DFT results

ZrSn2S4Se2 (C2/m) by HSE06+D3 → volume 24.4 Å³ per atom
HfTa4CN4 (R3m, rhombohedral) by DFT-r2SCAN → volume 11.0 Å³ per atom
BaYZn2Ga2 (P-3m1, trigonal) by SevenNet-l3i5 (machine-learned potential) → volume 24.7 Å³ per atom
ordered SnS0.75Te0.25 (Amm2, orthorhombic) by DFT (LDA) → volume 24.8 Å³ per atom
ZrTiPt2Si2 (R3m, rhombohedral) by DFT-r2SCAN → volume 17.9 Å³ per atom
Hf2NbGe2 (P4/mbm, tetragonal) by r2SCAN+SOC → volume 18.0 Å³ per atom
YNiAl3 (Pnma, orthorhombic), +1.5% [010] uniaxial strain by PET-OMAD-S (machine-learned potential) → volume 17.2 Å³ per atom
Cr2N (dichromium nitride) (P4_2/mnm, tetragonal) by MS-B86bl → volume 9.7 Å³ per atom; vs measured: Cr2N (P-31m): volume 9.97 Å³/atom (diffraction)
ScAuSn (P-6m2, hexagonal) by DFT-r2SCAN → volume 20.7 Å³ per atom; vs measured: ScAuSn (F-43m): volume 22.04 Å³/atom (diffraction)
In3Ga4Sb4As3 (R3m, rhombohedral), biaxially strained by +3.6% in the (0001) plane by DFT-PBEsol → volume 30.0 Å³ per atom
Y2AgZn4Ga3 (P-4m2, tetragonal) by HISS → volume 18.5 Å³ per atom
TiIr2B4 (Immm, orthorhombic) by MACE-MPA-0 (machine-learned potential) (remark: doubtful: it relaxed to a cell whose proportions differ from the given one's by over 8%) → volume 9.6 Å³ per atom
BaSrZr2O6 (R3m, rhombohedral), at p = 10 GPa by DFT-PBEsol → volume 13.6 Å³ per atom
GeSi2O6 (C222) by rigid-ion Morse (force field) → volume 14.9 Å³ per atom
Hf4Fe3Zn (P4/mmm, tetragonal) by r2SCAN+rVV10 → volume 15.7 Å³ per atom
RuMo4Ni (P3m1, trigonal), at p = 5 GPa by CHGNet 0.3.0 (machine-learned potential) → volume 14.6 Å³ per atom
CaC2N2S2 (C2/c, monoclinic) by DFT-HSE06 → volume 17.7 Å³ per atom; vs measured: volume 17.37 Å³/atom (diffraction)
Ti3Fe2Pd (P4/mmm) by EAM (force field) → volume 14.9 Å³ per atom
AgAuNiBi (P3m1, trigonal) by DFT-HSE06 → volume 19.5 Å³ per atom
C5H4N2O2 (P2_1/m, monoclinic), at p = 2 GPa by r2SCAN+D3(BJ) → volume 8.7 Å³ per atom; vs measured: C5H4N2O2 (P21/m) at ambient pressure: volume 10.17 Å³/atom (293 K, diffraction)
TiSn2S2Te2Se2 (C2/m), -1% biaxial strain in the (100) plane by r2SCAN+D3(BJ) → volume 26.3 Å³ per atom
YB2C (Pmma, orthorhombic) by DFT-r2SCAN → volume 11.2 Å³ per atom
VRu3 (Pm-3m, cubic) by PBEsol+SOC → volume 13.3 Å³ per atom
Ge3Si2C (Cm, monoclinic), biaxially strained by -2% in the (001) plane by DFT-r2SCAN → volume 17.1 Å³ per atom